Computed values

- intermetallic Ta₅Cr₄Mo (P4/mmm, no. 123): PET-OMat-S (machine-learned potential) Voigt–Reuss–Hill shear modulus 62.15 GPa, Young's modulus (Voigt–Reuss–Hill average) 170.0 GPa, single-crystal elastic constant C11 337.9 GPa, single-crystal elastic constant C12 150.0 GPa, single-crystal elastic constant C13 151.7 GPa, single-crystal elastic constant C33 341.5 GPa
- intermetallic Ca₅PdAg₄ (P4/mmm, no. 123): PET-OMAD-S (machine-learned potential) single-crystal elastic constant C44 24.82 GPa, Poisson's ratio (Voigt–Reuss–Hill average) 0.297, polycrystalline longitudinal sound velocity 3.710 km/s, transverse acoustic velocity vT in polycrystalline form 1.995 km/s, Debye temperature ΘD from the average sound velocity 231.7 K
- MgAl₂O₄ (magnesium aluminum oxide) (R3m, no. 160): DFT-LDA calculated VBM–CBM gap 4.82 eV
- intermetallic Ca₂MgRh₂ (Immm, no. 71): r²SCAN bulk modulus 68 GPa
- intermetallic Ti₅Pb₃ (P6₃/mcm, no. 193), +1.2% [0001] uniaxial strain: mBEEF electronic DOS in a window of about ±0.4 eV centered on the Fermi energy 0.960 states/eV per atom
- YMnCuAs₂ (yttrium manganese copper arsenide) (I4̄m2, no. 119): HSE (remark: not the ground state) net magnetization 0.82 μB per atom
- YAlGeO₅ (Pbam, no. 55), applied [100]–[001] shear of +1.12%: r²SCAN mean nearest-neighbour (NN) spacing 1.888 Å, shortest Ge–X distance (X in the first shell) 1.758 Å, maximum first-shell bond length around germanium 1.911 Å
- PbBiSbB₂O₇ (R3, no. 146), at the lattice parameters of BaBiSbB₂O₇: SCAN mh* (harmonic average over directions) 0.692 mₑ
- Cu₆TaVTe₈ (copper tantalum vanadium telluride) (P4̄m2, no. 115), (110) in-plane biaxial strain of +3%: r²SCAN volume 27.2 Å³/atom
- monoclinic BaBiO3 (C2/m), +4.5% uniaxial strain along [001]: SCAN calculated direct band gap 1.058 eV
- intermetallic MnRu₂In₃ (P4/mmm, no. 123): GGA-PBEsol (remark: without LO-TO splitting) maximum zone-center phonon frequency (no LO-TO splitting) 209 cm⁻¹
- MoCu2 (I4/mmm): GGA-PBEsol volume 12.7 Å³/atom
- intermetallic FePt₄Pd₃ (I4/mmm, no. 139): revTPSS net magnetization 0.69 μB per atom
- intermetallic FeIr₂Zn (P4/mmm, no. 123): PBEsol+SOC (remark: not the ground state) electronic DOS in a window of about ±0.2 eV centered on the Fermi energy 0.879 states/eV per atom, highest spin moment of any atom 1.597 μB, maximum magnitude of the site-projected orbital moment 0.051 μB
- intermetallic ScAuNiGa (P6₃mc, no. 186): r²SCAN ρ 9.454 g/cm^3, mean nearest-neighbour (NN) spacing 2.596 Å, length of lattice vector a 4.215 Å, lattice parameter c 8.454 Å, average distance from the Au site to its 11 nearest neighbors 2.771 Å
- Cu₂HgSiS₄ (I4̄2m, no. 121), at 2 GPa: GGA-PBEsol conduction-band effective mass 0.14 mₑ
- VSn₂S₄Se₂ (P3̄m1, no. 164): r²SCAN+D3(BJ) net magnetization 0.11 μB per atom
- BaO₆ (barium oxide) (C2/c, no. 15): r²SCAN length of lattice vector a 7.790 Å, length of lattice vector b 6.498 Å, lattice parameter c 8.517 Å, ρ 3.670 g/cm^3, mean nearest-neighbour (NN) spacing 1.521 Å, conventional unit cell angle β 101.7 °
- intermetallic Au₁₂Zn₃Cu (Im3̄m, no. 229), (001) in-plane biaxial strain of +1.2%: GGA-PBEsol calculated VBM–CBM gap 0.00 eV
- intermetallic LaPdCuLi (R3m, no. 160), applied [112̄0]–[11̄00] shear of +2.4%: r²SCAN mean nearest-neighbour (NN) spacing 2.654 Å, shortest Li–X distance (X in the first shell) 2.542 Å, maximum first-shell bond length around lithium 2.593 Å
- YSc₄GaN₆ (yttrium scandium gallium nitride) (P3m1, no. 156), at the lattice parameters of YSc₄InN₆: HSE single-crystal elastic constant C33 394.6 GPa, single-crystal elastic constant C44 85.08 GPa, Poisson's ratio (Voigt–Reuss–Hill average) 0.271, polycrystalline longitudinal sound velocity 7.808 km/s, transverse acoustic velocity vT in polycrystalline form 4.375 km/s, Debye temperature ΘD from the average sound velocity 632.9 K
- ZrCu4Cd (F-43m): HSE bulk modulus 125 GPa
- intermetallic IrCu₅ (P4/mmm, no. 123): r²SCAN calculated VBM–CBM gap 0.00 eV
- TiCrIrZn (F-43m), -3% uniaxial strain along [001], other dimensions held: GGA-PBEsol orbital moment m_orb of the most strongly magnetic element 0.042 μB, energy difference ΔE with respect to the unstrained lattice 11.48 meV per atom, uniaxial stress (tension positive) -8.980 GPa
- WC-type MoC: GGA-PBEsol volume 10.2 Å³/atom
- intermetallic Ta₅Ni (P4/mmm, no. 123): PET-OMat-S (machine-learned potential) volume 17.0 Å³/atom
- HfSn₃S₇Se (R3m, no. 160): r²SCAN (remark: doubtful) mh* (harmonic average over directions) 1.171 mₑ
- ordered PbGe₀.₇₅Sn₀.₂₅ (Cmm2, no. 35), (100) in-plane biaxial strain of +2%: GGA-PBEsol (remark: doubtful) energy difference ΔE with respect to the unstrained lattice 4.031 meV per atom
- intermetallic NbV₅ (P3̄m1, no. 164), +2% strain along [0001], no Poisson relaxation: WC electronic DOS in a window of about ±0.2 eV centered on the Fermi energy 1.728 states/eV per atom
- Mn2CoN (P-6m2): r²SCAN (remark: doubtful: the run may have ended in a false, metastable or unconverged electronic or spin state) ρ 8.093 g/cm^3, mean nearest-neighbour (NN) spacing 2.080 Å, length of lattice vector a 2.582 Å, lattice parameter c 6.497 Å, average distance from the Co site to its 12 nearest neighbors 2.540 Å
- ordered Cd₀.₅Hg₀.₅S₀.₅Te₀.₅ (P3m1, no. 156), (112̄0) in-plane biaxial strain of +0.5%: Stillinger-Weber (force field) volume 29.1 Å³/atom
- Hf (Im3̄m, no. 229): LAK volume 23.5 Å³/atom [lab value: Hf (P63/mmc): volume 22.35 Å³/atom (diffraction)]